In the lab, unstrained ZnTe (cubic, F-43m) shows a band gap of 2.26 eV (300 K). According to r2SCANh, ZnTe (P6422) (+4.5% shear strain between [0001] and [1-100]) has a calculated smallest direct gap of 1.542 eV, an energy relative to the unstrained cell of 5.301 meV/atom and a shear stress of 1.457 GPa.

At the PET-OMat-S (machine-learned potential) level, monoclinic Sn<sub>3</sub>HfO<sub>8</sub> (C2/m, No. 12) shows a volume of 12.7 Å³ per atom.

According to MACE-MPA-0+D3(BJ) (machine-learned potential), CaMgPt2O6 (R3) has a bulk modulus of 172 GPa.

At the GGA-PBEsol level, monoclinic ordered LuHf<sub>0.5</sub>Zr<sub>0.5</sub>NO<sub>2</sub> (C2, No. 5) shows a volume of 12.7 Å³ per atom.

At the r2SCAN+D3(BJ) level, chalcopyrite LiInTe<sub>2</sub> (biaxial ε<sub>∥</sub> = +1.6%, (110) plane) shows an energy relative to the unstrained cell of 2.585 meV/atom and a mean in-plane stress, positive in tension of 0.794 GPa.

At the r²SCAN level, rhombohedral Ba<sub>2</sub>IrCu (R3m, No. 160) (biaxial ε<sub>∥</sub> = +0.75%, (0001) plane) shows a lattice constant a of 4.422 Å, a lattice constant c of 25.38 Å, a density of 6.149 g/cm³, a mean distance to the nearest neighbour of 2.900 Å, a shortest distance from Cu to its first shell of neighbours of 2.553 Å and a longest distance from Cu to its first shell of neighbours of 2.553 Å.

At the GGA-PBEsol level, cubic LiTaPtZn (F-43m, No. 216) shows an electron effective mass of 0.33 electron masses.

According to PET-MAD-S 1.6+D3(BJ) (machine-learned potential), tetragonal ordered Mg<sub>0.4</sub>Cd<sub>0.2</sub>Zn<sub>0.4</sub>S (I-4m2, No. 119) has a lowest optical phonon at the zone centre (negative if imaginary) of 48.03 cm⁻¹.

At the PET-OMat-S (machine-learned potential) level, orthorhombic Sc<sub>4</sub>AsSe<sub>3</sub> (Cmmm, No. 65) (biaxial ε<sub>∥</sub> = +3%, (001) plane) shows a lowest optical phonon at the zone centre (negative if imaginary) of 67.50 cm⁻¹.

According to HSE, Na2BaSrAs2 (P-4m2) has a volume of 33.0 Å³ per atom.

At the PET-MAD-S 1.6 (machine-learned potential) level, tetragonal Zr<sub>8</sub>Pd (I4/mmm, No. 139) shows a formation energy of -0.10 eV per atom.

Measurements on GeS (orthorhombic, Pnma) find a formation enthalpy of -0.358 eV/atom. According to MACE-MPA-0 (machine-learned potential), rock-salt GeS (Fm-3m, No. 225) has a formation energy of -0.20 eV per atom.

According to GGA-PBEsol, cubic NiPd<sub>3</sub>Si<sub>8</sub> (Pm-3m, No. 221) has a bulk modulus of 146 GPa.

According to GGA-PBEsol, Hf2N2S (P-3m1) (+0.75% uniaxial strain along [0001]) has a calculated smallest direct gap of 1.956 eV.

According to GGA-PBEsol, CsRb3Te2 (P-4m2) has a hole mass (harmonic mean over directions) of 1.899 m_e, a shear modulus (Hill average) of 5.15 GPa, a Young's modulus (Hill average) of 13.56 GPa, an elastic constant C11 of 19.10 GPa and an elastic constant C12 of 9.51 GPa.

At the PET-OMat-S (machine-learned potential) level, trigonal AgNi<sub>2</sub>InSb (P3m1, No. 156) shows an elastic constant C44 of 42.01 GPa, a Poisson's ratio (Hill average) of 0.329, a longitudinal speed of sound in a polycrystal of 4.195 km/s, a transverse speed of sound in a polycrystal of 2.120 km/s and an elastic Debye temperature of 272.7 K.

At the WC level, B2 VRu (Pm-3m, No. 221) shows a density of states within about 0.2 eV of the Fermi level of 1.624 states/eV per atom and a mean Fermi velocity of 3.075 10⁵ m/s.

At the GGA-PBEsol level, CoNiGeSi (Pmn21) (remark: without LO-TO splitting) shows a highest zone-center phonon of 403 cm⁻¹.

According to PET-OMat-S (machine-learned potential), rhombohedral Nb<sub>2</sub>WB<sub>6</sub> (R-3m, No. 166) (using the Mo<sub>2</sub>WB<sub>6</sub> cell parameters) has a lowest optical phonon at the zone centre (negative if imaginary) of 127.3 cm⁻¹.

At the PET-OMat-S (machine-learned potential) level, orthorhombic Ti<sub>2</sub>VSi<sub>3</sub> (Amm2, No. 38) (biaxial ε<sub>∥</sub> = +1.6%, (100) plane) shows a lowest optical phonon at the zone centre (negative if imaginary) of 141.1 cm⁻¹.

At the HSE level, cubic Cu<sub>2</sub>AlSi (Fm-3m, No. 225) (remark: doubtful) shows a density of states within about 0.2 eV of the Fermi level of 0.424 states/eV per atom and a mean Fermi velocity of 9.968 10⁵ m/s.

According to MS2, hexagonal HfNbCSn (P6<sub>3</sub>mc, No. 186) (remark: doubtful: it includes the strain energy of another functional's geometry) has a formation energy of -0.67 eV per atom.

At the GGA-PBEsol level, trigonal ZnCd<sub>2</sub>STe<sub>2</sub> (P3m1, No. 156) shows a density of 5.516 g/cm³, a mean distance to the nearest neighbour of 2.615 Å, a lattice constant a of 4.316 Å, a lattice constant c of 10.78 Å and a mean distance from the Zn site to its 4 nearest neighbours of 2.567 Å.

At the r²SCAN level, WRuCoPt (Pmmm) (on the lattice of WRuCoNi) shows a density of states within about 0.2 eV of the Fermi level of 0.464 states/eV per atom, a mean Fermi velocity of 4.413 10⁵ m/s, a spin polarisation near the Fermi level of 6.80 % and a largest spin moment on one atom of 1.023 μB.

At the GGA-PBEsol level, orthorhombic Ca<sub>6</sub>PdSb<sub>2</sub>Au<sub>3</sub> (Immm, No. 71) shows a formation energy of -0.83 eV per atom.

Experimentally, S (Fddd) has a volume of 26.15 Å³/atom (293 K, diffraction). According to r2SCAN+D3(BJ), S (C2221) has a volume of 24.8 Å³ per atom.

Experiment gives PbS0.5Se0.5 (alloy, Fm-3m) a band gap of 0.33 eV (300 K). At the HSE level, Pb2SeS (C2/m) shows a calculated band gap of 0.82 eV.

According to PET-OMAD-S (machine-learned potential), tetragonal ordered KLiSe<sub>0.25</sub>S<sub>0.75</sub> (I4mm, No. 107) has a bulk modulus of 28 GPa.

At the optB88-vdW level, monoclinic BaSr<sub>2</sub>NiO<sub>4</sub> (C2/c, No. 15) (external pressure of 2.5 GPa) shows a calculated band gap of 0.52 eV.

At the GGA-PBEsol level, EuCu2Sn2 (C2/m) shows a lowest optical phonon at the zone centre (negative if imaginary) of 83.36 cm⁻¹.

At the HSE level, cubic IrRhZnAl (F-43m, No. 216) (biaxial ε<sub>∥</sub> = -2.4%, (110) plane) shows a volume of 12.9 Å³ per atom.

According to MACE-MPA-0 (machine-learned potential), orthorhombic Ti<sub>2</sub>PtAu (Cmmm, No. 65) (remark: without LO-TO splitting) has a highest zone-center phonon of 242 cm⁻¹.